Simulation summary

PBEsol+D3(BJ) predicts that neutral C on the Si site (site 2 of 2) in PbSi2C3 (No. 186) (36-atom cell, chemical potentials of the pure elements) (remark: doubtful: it includes the strain energy of another functional's geometry) has a formation energy of 4.62 eV.
HSE03 predicts that Al2Ga2As3Sb (No. 25) has a calculated band gap of 1.03 eV.
DFT (PBE) gives the (010) surface of CoFe (No. 38) (4.0 Å thick film) a work function of 4.73 eV.
WC gives neutral Al on the Si site in SiAl2 (No. 164) (cell size N_atoms = 27) a density of states within about 0.4 eV of the Fermi level of 0.413 states/eV per atom.
rVV10 predicts that a two-dimensional crystal of MnPS3 (No. 12) (2 ML) (remark: not the ground state) has a net magnetic moment of 1.00 μB per atom.
TPSS gives CaIn2Si2 (P4mm) (remark: doubtful) a density of states within about 0.4 eV of the Fermi level of 0.181 states/eV per atom.
DFT (LDA) predicts that Sb substituting for Si in Co3NiSi8 (Pm-3m) (1 in 16) has a density of states within about 0.4 eV of the Fermi level of 0.229 states/eV per atom.
DFT (r2SCAN) predicts that the (11-20) surface of SrZn2N2 (No. 164) (7.1 Å thick film) has a surface energy of 1.19 J/m².
WC gives the (311) surface of face-centered cubic Al (8.5 Å thick film) a density of states within about 0.2 eV of the Fermi level of 0.452 states/eV per atom.
Experiment gives In (I4/mmm) a mean surface energy of 0.63 J/m² (generally measured just below the melting point). DFT (PBE) gives the (001) surface of In (I4/mmm) (11.4 Å film) a surface energy of 0.39 J/m².
DFT (LDA) gives ScNi2Si2 (I4/mmm) (remark: doubtful: the average over energy may be far from the value at the Fermi level itself, and can even change the other way) a density of states within about 0.4 eV of the Fermi level of 0.644 states/eV per atom.
DFT (PBE) gives the (110) surface of Al2PAs (No. 31) (6.8 Å thick film) an ionization potential of 5.43 eV.
DFT (PBE) predicts that Mo substituting for Nb (site 1 of 4) in TaNb2N3 (No. 8) (1 out of 12) has a lattice constant a of 10.70 Å, a lattice constant b of 2.911 Å, a lattice constant c of 8.726 Å, a mean distance from the doped site to its 6 nearest neighbours of 2.231 Å and a change in volume per atom of -0.410 %.
DFT (r2SCAN) gives S substituting for P (site 2 of 3) in Al4P3Sb (No. 1) (1 out of 12) a substitution energy of 0.33 eV.
DFT (PBEsol) predicts that a neutral vacancy on the Zn sublattice (site 1 of 4) in Hg2Zn4S5Se (No. 8) (cell size N_atoms = 36) (remark: doubtful) has a calculated widest gap near the Fermi level of 0.550 eV.
DFT (PBEsol) gives the (0001) surface of rhombohedral Sb (14.7 Å thick film) (remark: doubtful) a density of states within about 0.2 eV of the Fermi level of 0.128 states/eV per atom.
PET-MAD-S 1.6 (machine-learned potential) predicts that TiCu (No. 187) has an elastic constant C11 of 126.8 GPa, an elastic constant C12 of 166.0 GPa, an elastic constant C13 of 108.7 GPa, an elastic constant C33 of 243.4 GPa and an elastic constant C44 of 18.24 GPa.
As measured, bulk PbS0.5Se0.5 (alloy, Fm-3m) has a band gap of 0.33 eV (300 K). HSE03 predicts that the (11-20) surface of Pb2SSe (No. 166) (8.6 Å thick film) has a calculated band gap of 1.74 eV.
MACE-MPA-0 (machine-learned potential) predicts that SnSiO4 (No. 30) has a bulk modulus of 137 GPa.
DFT (PBE) predicts that Sb substituting for As (site 3 of 4) in GaIn3As4 (No. 160) (1 out of 16) has a lattice constant a of 4.322 Å, a lattice constant c of 42.34 Å, a mean distance from the doped site to its 4 nearest neighbours of 2.736 Å and a change in volume per atom of 1.343 %.
optB88-vdW predicts that a neutral vacancy on the Ga sublattice (5-fold site) in LaCuGa3 (No. 107) (25-atom cell, chemical potentials of the pure elements) (remark: doubtful: it includes the strain energy of another functional's geometry) has a formation energy of 1.58 eV.
DFT (PBE) predicts that the (001) surface of YO (No. 225) (14.5 Å thick film) has a mean distance to the nearest neighbour of 2.353 Å, a distance between the film's outermost nuclei of 12.10 Å and a shortest distance between two atoms of 2.270 Å.
DFT (PBE) gives the (110) surface of NaAlAsI (No. 69) (14.7 Å thick film) a mean distance to the nearest neighbour of 2.687 Å, a distance between the film's outermost nuclei of 13.91 Å and a shortest distance between two atoms of 2.358 Å.
DFT (LDA) gives Ge3HfSi2N8 (No. 5) (remark: doubtful: the cell and its end members may not have kept one structure) an energy of mixing from Ge3Si3N8 and Ge3Hf3N8 in the C2 structure of 39.59 meV/atom.